DFT results

Compound  Space group  Case  Functional  Result  expt.
TiTaN<sub>2</sub>  P-3m1  -  PET-OMat-S (machine-learned potential)  shear modulus (Hill average) 148.3 GPa; Young's modulus (Hill average) 378.1 GPa; elastic constant C11 436.0 GPa; elastic constant C12 134.9 GPa; elastic constant C13 218.2 GPa; elastic constant C33 549.0 GPa  -
galena (lead sulfide)  -  starting from the Pmmn structure  PET-MAD-S 1.6 (machine-learned potential)  shear modulus (Hill average) 27.50 GPa; Young's modulus (Hill average) 70.96 GPa; energy relative to the rocksalt structure -0.08 meV/atom; Poisson's ratio (Hill average) 0.290; longitudinal speed of sound in a polycrystal 3.542 km/s; transverse speed of sound in a polycrystal 1.926 km/s  shear modulus = 31.9 GPa (galena, single crystal, 298 K), Young's modulus = 70.2 GPa (300 K, from measured sound speeds, ultrasonic pulse-echo), Poisson's ratio = 0.27 (polycrystal, PECS sintered), longitudinal speed of sound = 4.08 km/s (cubic, 298 K), transverse speed of sound = 2.049 km/s (295 K, Voigt-Reuss-Hill average of measured elastic constants)
B<sub>13</sub>Si<sub>2</sub>  R-3m  -  PET-OMAD-S (machine-learned potential)  shear modulus (Hill average) 90.85 GPa; Young's modulus (Hill average) 224.2 GPa; elastic constant C11 348.3 GPa; elastic constant C12 149.8 GPa; elastic constant C13 10.49 GPa; elastic constant C33 273.1 GPa  -
Hg<sub>4</sub>TeSe<sub>2</sub>S  P-42m  -  Stillinger-Weber (force field)  shear modulus (Hill average) 18.40 GPa; Young's modulus (Hill average) 49.42 GPa; elastic constant C11 70.70 GPa; elastic constant C12 43.32 GPa; elastic constant C13 43.27 GPa; elastic constant C33 70.96 GPa  -